| Formula | Space group | System | Theory | Remark | Result | measured |
|---|---|---|---|---|---|---|
| Cu2MgSiTe4 | I-42m | - | r2SCAN+rVV10 | - | formation energy -0.3 eV/atom | - |
| Cs4V2O7 | C2/m | - | r2SCAN+U | - | mean atomic volume 22 Å3/atom | - |
| SnTaO3 | C2 | - | r2SCAN meta-GGA | - | Λ50 at 300 K (phonon BTE, r2SCAN) 17.6 nm; τ_4ph⁻¹/τ_tot⁻¹ for heat-carrying modes (r2SCAN-BTE, T = 300 K) 14.0 %; relative increase in r²SCAN κ_lat at T = 300 K on removing phonon-isotope scattering 0.51 % | - |
| Cu2HgSiSe3S | Cm | - | r2SCAN+rVV10 | - | modulus of elasticity in shear 26 GPa; Young's modulus 70 GPa | - |
| Na2Er(CO3)(PO4) | P21/m | - | PBE0 | without LO-TO splitting | highest optical phonon frequency at Γ 1674 cm^-1 | - |
| InRuO4 | P2/c | - | r2SCAN meta-GGA | - | mass per unit volume 6.65 g/cm3; energy relative to competing phases -2 meV per atom; crystal binding energy relative to isolated atoms 4.72 eV/atom | - |
| alpha-Al2O3 | R-3c | - | strained cells' levels (r2SCAN, without spin-orbit coupling) | - | DP constant for holes 2.5 eV | - |
| CuAu-ordered Ga0.5Al0.5N | P-4m2 | - | r2SCAN meta-GGA | - | r2SCAN-calculated ε_inf 4.80 | Ga0.5Al0.5N (alloy, P63mc): electronic permittivity 4.4 (film, in the basal plane, infrared ellipsometry) |
| orthorhombic Ru2Sn3 | - | - | r2SCAN meta-GGA | - | Λ50 at 300 K (phonon BTE, r2SCAN) 13.7 nm; τ_4ph⁻¹/τ_tot⁻¹ for heat-carrying modes (r2SCAN-BTE, T = 300 K) 9.6 % | - |
| Ta3Zn3N | Fd-3m | - | r2SCAN meta-GGA | - | modulus of elasticity in shear 120 GPa; Young's modulus 301 GPa | - |
| Mn4Fe2Ga3 | P-3m1 | - | r2SCAN meta-GGA | - | hyperbolic window width ΔE 0.00 eV; CIELAB chroma 3; L* value 76; CIE a* 1; CIELAB b* 3; lowest plasma energy ħω_p over all polarisations 4.93 eV | - |
| Bi12O16(PO4) | I23 | - | r2SCAN meta-GGA | - | mean atomic volume 16 Å3/atom | - |
| double perovskite bismuth nickel manganese oxide | P21/c | - | r2SCAN meta-GGA | - | largest atomic magnetic moment 2.61 Bohr magnetons; Js 0.51 T; energy by which FM order is favored over the best competing order 4 meV per magnetic atom | Bi2NiMnO6 (monoclinic rock-salt ordered double perovskite, C2): saturation moment per atom 0.41 μB (ceramic, 5 K, SQUID magnetometry) |
| SrO3 | Aea2 | - | r2SCAN meta-GGA | - | lattice thermal conductivity along the a axis at 300 K from the Boltzmann transport equation with r2SCAN 2.50 W m-1 K-1; phonon thermal conductivity along b at 300 K from r²SCAN Boltzmann transport calculations 2.64 W m-1 K-1; lattice thermal conductivity along the c axis at 300 K (BTE, r2SCAN) 2.20 W m-1 K-1; Λ50 at 300 K (phonon BTE, r2SCAN) 9.7 nm; average lattice thermal conductivity κL at 300 K without isotope scattering (Boltzmann transport equation, r2SCAN) 2.45 W m-1 K-1; τ_4ph⁻¹/τ_tot⁻¹ for heat-carrying modes (r2SCAN-BTE, T = 300 K) 32.9 % | - |
| BaTe3O8 | P42/m | - | r2SCAN+rVV10 | - | mass per unit volume 6.51 g/cm3; energy relative to competing phases 5 meV per atom; crystal binding energy relative to isolated atoms 4.29 eV/atom | - |
| Sr2PCl | R-3m | temperature: 300, mass of: Cl, mass: 79.9 | Boltzmann equation in r2SCAN+rVV10, with Cl's mass set to 79.9 | - | orientation-averaged phonon thermal conductivity at 300 K from the Boltzmann transport equation using r²SCAN and a modified mass for one element 1.88 W m-1 K-1; largest eigenvalue of κ_lat (r2SCAN, phonon BTE, T = 300 K, one element's mass altered) 2.09 W m-1 K-1; minimum over directions of the lattice thermal conductivity κl at 300 K from r2SCAN Boltzmann transport with mass substitution on one element 1.46 W m-1 K-1; κL,max/κL,min at 300 K (r²SCAN, BTE, mass of one element modified) 1.43; isotopically pure average lattice thermal conductivity at 300 K (r2SCAN, BTE, one element's mass changed) 1.90 W m-1 K-1; average phonon linewidth-to-frequency ratio at 300 K from the r2SCAN Boltzmann transport equation with the mass of one element modified 2.46 % | - |
| L12 FePt3 | Pm-3m | - | r2SCAN meta-GGA | - | modulus of elasticity in shear 96 GPa; Young's modulus 255 GPa | - |
| Cs2GeTe3 | C2/m | - | r2SCAN+rVV10 | - | bulk elastic modulus 11 GPa | - |
| BaAu3Si | P4/nmm | - | r2SCAN meta-GGA | - | formation energy -0.6 eV/atom | - |
| LaAg2Zn3(20-21) surface | P6/mmm | - | r2SCAN meta-GGA | - | vacuum work function 3.5 eV | - |
| Nb4Co4Si7 | I4/mmm | (501) surface, no spin | r2SCAN meta-GGA | - | surface formation energy 2.5 J/m2 | - |
| InZr4N3 | P63/mmc | - | r2SCAN with the coupling to phonons | - | Sommerfeld coefficient γ (r2SCAN, SOC-corrected where applicable) 6.82 mJ/(mol K²) | - |
| Lu3AlO6 | R-3 | temperature: 300, grain: 20 | Boltzmann equation in PET-MAD, on a structure that the potential relaxed and DFT didn't | - | off-diagonal share of the lattice thermal conductivity at 300 K in an MLIP-based BTE calculation 4.37 %; 4ph share of the total scattering rate of heat-carrying phonons at 300 K (phonon BTE with an ML potential) 2.8 %; κ-weighted median phonon MFP (MLIP, BTE, 300 K) 98.9 nm; MLIP lattice thermal conductivity in the a direction at 300 K from the phonon BTE 9.97 W m-1 K-1; b-axis lattice thermal conductivity at 300 K (machine-learned interatomic potential, phonon BTE) 9.97 W m-1 K-1; lattice thermal conductivity along the c axis at 300 K (BTE, MLIP) 8.85 W m-1 K-1 | - |
| Ge3Te4 | C2/m | temperature: 300, mass of: Ge, mass: 145.0 | Boltzmann equation in r2SCAN+rVV10, with Ge's mass set to 145 | without scattering by electrons; metallic, and in good metals electrons carry most of the heat; the lattice part leaves out scattering by electrons, so may be too high | κL along b at 300 K (r2SCAN, phonon BTE, modified mass for one element) 1.80 W m-1 K-1; κL along c at 300 K (r2SCAN BTE, mass of one atomic species changed) 1.16 W m-1 K-1 | - |